Computed values

DFT-PBE predicts that MnFe₂Ge (space group R-3m, No. 166) (+3% isotropic strain within the (0001) plane) (remark: doubtful) has a cell parameter a of 4.148 Å, a c of 9.735 Å, a ρ of 8.217 g/cm³, an average nearest-neighbor distance ⟨d_NN⟩ of 2.420 Å, a shortest Fe–neighbor distance in the first coordination shell of 2.406 Å and a maximum first-shell bond length around iron of 2.924 Å.

DFT-PBEsol predicts that BiAlO3 (space group I4/mcm) (at 16 GPa) has a cell parameter a of 5.167 Å, a c of 7.460 Å, a ρ of 9.472 g/cm³, an average nearest-neighbor distance ⟨d_NN⟩ of 1.966 Å and a mean Bi-site bond distance (CN = 8) of 2.495 Å. Experiment gives BiAlO3 (perovskite, R3c) at ambient pressure a density of 8.201 g/cm³ (from unit-cell volume).

DFT-PBE gives Ni₃BP (space group Cmcm, No. 63) a cell parameter a of 2.643 Å, a cell length b of 10.72 Å and a c of 7.317 Å.

DFT-PBE gives TaNb₅N₆ (space group P-6m2, No. 187) (under 5 GPa pressure) a cell parameter a of 2.966 Å, a c of 16.64 Å, a ρ of 9.560 g/cm³, an average nearest-neighbor distance ⟨d_NN⟩ of 2.201 Å, a shortest Nb–neighbor distance in the first coordination shell of 2.199 Å and a maximum first-shell bond length around niobium of 2.212 Å.

DFT-PBE predicts that LiVAsO5 (space group Pnma) (+1.5% uniaxial strain along [100]) has a cell parameter a of 7.804 Å, a cell length b of 6.511 Å, a c of 7.528 Å, a ρ of 3.695 g/cm³, an average nearest-neighbor distance ⟨d_NN⟩ of 1.742 Å and a shortest Li–neighbor distance in the first coordination shell of 2.049 Å. When LiVAsO5 (Pnma) is measured, a = 7.592, b = 6.471, c = 7.422 Å (diffraction, on the paper's own axes).

DFT (r2SCAN) predicts that InGaAl2O6 (space group R3) (-2% uniaxial strain along [0001]) has a cell parameter a of 5.042 Å, a c of 13.14 Å, a ρ of 5.759 g/cm³, an average nearest-neighbor distance ⟨d_NN⟩ of 1.913 Å, a shortest O–neighbor distance in the first coordination shell of 1.880 Å and a maximum first-shell bond length around oxygen of 2.264 Å.

DFT-PBEsol predicts that barium metasilicate (BaSiO₃) (space group Amm2, No. 38) (-2% isotropic strain within the (001) plane) has a cell parameter a of 3.128 Å, a cell length b of 6.207 Å, a c of 6.598 Å, a ρ of 5.533 g/cm³, an average nearest-neighbor distance ⟨d_NN⟩ of 1.851 Å and a shortest O–neighbor distance in the first coordination shell of 1.617 Å. Experiment gives unstrained BaSiO3 (P212121) a density of 4.4 g/cm³.

rev-vdW-DF2 predicts that 2H-molybdenum ditelluride (-2% isotropic strain within the (0001) plane) has a cell parameter a of 3.463 Å, a c of 14.21 Å, a ρ of 7.898 g/cm³, an average nearest-neighbor distance ⟨d_NN⟩ of 2.719 Å, a shortest Mo–neighbor distance in the first coordination shell of 2.719 Å and a maximum first-shell bond length around molybdenum of 2.719 Å. In the lab, unstrained MoTe2 (2H, P63/mmc) shows a = 3.517 Å. In the lab, unstrained MoTe2 (P63/mmc) shows a density of 7.7 g/cm³.

DFT-PBEsol predicts that MnFeNi₆ (space group P4/mmm, No. 123) (under 2.5 GPa pressure) has a cell parameter a of 3.483 Å, a c of 13.97 Å, a ρ of 9.070 g/cm³, an average nearest-neighbor distance ⟨d_NN⟩ of 2.452 Å, a shortest Fe–neighbor distance in the first coordination shell of 2.441 Å and a maximum first-shell bond length around iron of 2.464 Å.

DFT-PBE predicts that Hf2Ti3N5 (space group R-3m) (+2% biaxial strain in the (0001) plane) has a cell parameter a of 3.171 Å, a c of 37.03 Å, a ρ of 8.813 g/cm³, an average nearest-neighbor distance ⟨d_NN⟩ of 2.197 Å, a shortest N–neighbor distance in the first coordination shell of 2.149 Å and a maximum first-shell bond length around nitrogen of 2.234 Å.

DFT-PBEsol predicts that CdZn₃S₃Se (space group Pm, No. 6) has a cell parameter a of 6.437 Å, a cell length b of 3.903 Å, a c of 6.791 Å, a ρ of 4.708 g/cm³, an average nearest-neighbor distance ⟨d_NN⟩ of 2.356 Å and an angle between the a and c axes of the conventional cell of 90.04 degrees.

DFT-PBE gives Rb₃NiSb₄ (space group Cmcm, No. 63) a cell parameter a of 7.232 Å, a cell length b of 20.73 Å and a c of 8.703 Å.

DFT-PBE gives Ba₂Zr₂N₃F₃ (space group P4mm, No. 99) a cell parameter a of 4.310 Å, a c of 9.453 Å, a ρ of 5.259 g/cm³, an average nearest-neighbor distance ⟨d_NN⟩ of 2.259 Å, a shortest N–neighbor distance in the first coordination shell of 1.909 Å and a maximum first-shell bond length around nitrogen of 2.181 Å.

DFT-PBE predicts that HfSnO₄ (space group Cmmm, No. 65) has a cell parameter a of 6.853 Å, a cell length b of 6.903 Å, a c of 3.226 Å, a ρ of 7.861 g/cm³ and an average nearest-neighbor distance ⟨d_NN⟩ of 2.093 Å.

DFT-PBEsol gives Zn2GeSiN4 (space group Pc) a cell parameter a of 5.109 Å, a cell length b of 6.330 Å, a c of 5.338 Å, a ρ of 5.531 g/cm³, an average nearest-neighbor distance ⟨d_NN⟩ of 1.845 Å and an angle between the a and c axes of the conventional cell of 90.02 degrees.

DFT-PBE gives Ir₅Sn₇ (space group I4mm, No. 107) (+3% axial strain in the [001] direction) a cell parameter a of 8.604 Å, a c of 6.753 Å, a ρ of 11.90 g/cm³, an average nearest-neighbor distance ⟨d_NN⟩ of 2.679 Å, a shortest Sn–neighbor distance in the first coordination shell of 2.625 Å and a maximum first-shell bond length around tin of 3.376 Å.

DFT-PBE gives copper tungstate (CuWO₄) (space group P-1, No. 2) (-1.5% isotropic strain within the (010) plane) a cell parameter a of 4.780 Å, a cell length b of 4.987 Å, a c of 5.963 Å, a ρ of 7.411 g/cm³, an average nearest-neighbor distance ⟨d_NN⟩ of 1.865 Å and a shortest Cu–neighbor distance in the first coordination shell of 1.947 Å. Measurements on CuWO4 (triclinic cuproscheelite, P-1) find a = 4.709, b = 5.845, c = 4.884 Å (powder x-ray diffraction, on the paper's own axes). Measurements on unstrained CuWO4 (P-1) find a density of 7.5 g/cm³ (298 K).

DFT-PBE gives chromium tantalate (CrTaO₄) (space group Cmmm, No. 65) (-2% isotropic strain within the (001) plane) a cell parameter a of 6.389 Å, a cell length b of 6.507 Å, a c of 3.113 Å, a ρ of 7.619 g/cm³, an average nearest-neighbor distance ⟨d_NN⟩ of 1.970 Å and a shortest Ta–neighbor distance in the first coordination shell of 1.960 Å.

DFT-PBEsol predicts that β-cobalt (in the ferromagnetic phase) has a cell parameter a of 3.462 Å, a ρ of 9.433 g/cm³ and an average nearest-neighbor distance ⟨d_NN⟩ of 2.448 Å. As measured, Co (fcc, Fm-3m) has a density of 8.8 g/cm³ (298 K). As measured, Co (γ (β), face-centered cubic, Fm-3m) has a = 3.544 Å.

DFT-PBEsol gives ScZnInO₄ (space group R3m, No. 160) a cell parameter a of 3.392 Å, a c of 26.36 Å, a ρ of 5.482 g/cm³, an average nearest-neighbor distance ⟨d_NN⟩ of 2.025 Å, a shortest O–neighbor distance in the first coordination shell of 1.959 Å and a maximum first-shell bond length around oxygen of 2.227 Å.

DFT-PBEsol predicts that Zn₂SeTe (space group P3m1, No. 156) (+2% isotropic strain within the (0001) plane) has a cell parameter a of 4.209 Å, a c of 6.707 Å, a ρ of 5.443 g/cm³, an average nearest-neighbor distance ⟨d_NN⟩ of 2.506 Å, a shortest Te–neighbor distance in the first coordination shell of 2.601 Å and a maximum first-shell bond length around tellurium of 2.629 Å.

DFT (LDA) predicts that MgZnO₂ (space group R3m, No. 160) has a cell parameter a of 3.195 Å, a c of 31.16 Å, a ρ of 4.400 g/cm³, an average nearest-neighbor distance ⟨d_NN⟩ of 1.950 Å and a shortest interatomic distance involving Zn of 1.949 Å.

DFT-PBE predicts that Rh (space group Fm-3m) has a cell parameter a of 3.839 Å, a ρ of 12.08 g/cm³ and an average nearest-neighbor distance ⟨d_NN⟩ of 2.715 Å. When it is measured, a = 3.804 Å (fcc) and the density is 12.44 g/cm³ (298 K).

DFT (LDA) predicts that zinc-blende GaSb (space group F-43m) (+3% uniaxial strain along [111]) has a cell parameter a of 6.085 Å, a ρ of 5.650 g/cm³, an average nearest-neighbor distance ⟨d_NN⟩ of 2.626 Å, a shortest Sb–neighbor distance in the first coordination shell of 2.626 Å, a maximum first-shell bond length around antimony of 2.662 Å and an average lateral strain of -0.515 %. When unstrained GaSb (F-43m) is measured, the density is 5.6 g/cm³. When unstrained GaSb (zincblende, F-43m) is measured, a = 6.096 Å (300 K).

DFT-PBEsol predicts that Ge₅Si₃ (space group P3m1, No. 156) (+2.4% axial strain in the [1-100] direction) has a cell parameter a of 3.999 Å, a c of 12.86 Å, a ρ of 4.233 g/cm³, an average nearest-neighbor distance ⟨d_NN⟩ of 2.405 Å, a shortest Ge–neighbor distance in the first coordination shell of 2.390 Å and a maximum first-shell bond length around germanium of 2.471 Å.

DFT-PBE gives m-Ni₄B₃ (-2% isotropic strain within the (100) plane) a cell parameter a of 6.486 Å, a cell length b of 4.798 Å, a c of 7.690 Å, a ρ of 7.600 g/cm³, an average nearest-neighbor distance ⟨d_NN⟩ of 1.966 Å and a shortest B–neighbor distance in the first coordination shell of 1.865 Å. In experiments on Ni4B3 (C2/c), a = 6.428, b = 4.88, c = 7.819 Å (crystal structure refinement, on the paper's own axes). In experiments on unstrained Ni4B3 (monoclinic, C2/c), the density is 7.43 g/cm³ (theoretical density from lattice).

DFT-PBEsol gives Li2Nb2O3Te3 (space group R3) a cell parameter a of 5.857 Å, a c of 18.36 Å, a ρ of 5.758 g/cm³ and an average nearest-neighbor distance ⟨d_NN⟩ of 2.248 Å.

DFT-PBEsol gives corundum-type indium(III) oxide (+1.5% axial strain in the [0001] direction) a cell parameter a of 5.486 Å, a c of 14.74 Å, a ρ of 7.203 g/cm³, an average nearest-neighbor distance ⟨d_NN⟩ of 2.132 Å, a shortest In–neighbor distance in the first coordination shell of 2.132 Å and a maximum first-shell bond length around indium of 2.259 Å. Experimentally, unstrained In2O3 (corundum type, R-3c) has a density of 7.31 g/cm³ (calculated from cell). Experimentally, unstrained In2O3 (α, corundum, R-3c) has a = 5.487, c = 14.51 Å.

DFT-PBEsol gives RuCoNiSi₆ (space group P3m1, No. 156) a cell parameter a of 3.804 Å, a c of 9.599 Å, a ρ of 5.345 g/cm³ and an average nearest-neighbor distance ⟨d_NN⟩ of 2.312 Å.

DFT-PBEsol gives manganese telluride (MnTe) (space group Cmcm, No. 63) (-1% axial strain in the [010] direction) (remark: doubtful: the cell may not be fully relaxed) a cell parameter a of 3.903 Å, a c of 5.792 Å, a ρ of 7.334 g/cm³, an average nearest-neighbor distance ⟨d_NN⟩ of 2.732 Å, a shortest Mn–neighbor distance in the first coordination shell of 2.732 Å and a maximum first-shell bond length around manganese of 2.896 Å. As measured, unstrained MnTe (α, NiAs type, P63/mmc) has a density of 6.08 g/cm³ (293 K, X-ray unit cell volume).

DFT-PBEsol predicts that SiGe₃ (space group P3m1, No. 156) (+1% isotropic strain within the (0001) plane) has a cell parameter a of 3.987 Å, a c of 19.48 Å, a ρ of 4.569 g/cm³, an average nearest-neighbor distance ⟨d_NN⟩ of 2.428 Å, a shortest Ge–neighbor distance in the first coordination shell of 2.411 Å and a maximum first-shell bond length around germanium of 2.470 Å.

PBE+U gives Gd₃Ir₄Cd₈ (space group Fm-3m, No. 225) a cell parameter a of 13.58 Å.